Computed values

Crystal; Symmetry; Case; Method; Result; lab value
Mn4Pt2LiCu; C222; -; GGA-PBEsol; volume per atom 12.9 Å³/atom; -
SbAlCl6; C2/m; -; HSE06+D3; average distance from the Cl site to the atoms in its nearest-neighbour shell 2.209 Å; -
chalcopyrite AgAlSe2; -; -1% axial strain in the [001] direction; HSE; "theoretical minimum direct band gap 2.333 eV; 50th-percentile optical transition energy 6.603 eV; strain energy 0.242 meV/atom; σ_uniaxial (tensile > 0) -0.292 GPa"; unstrained AgAlSe2 (I-42d): band gap = 2.7 eV (powder, diffuse reflectance)
Cd2Al2O4Se; P-3m1; -; MS-PBEl; mean density of states in a window of roughly ±0.2 eV centred on EF 0.077 states/eV per atom; -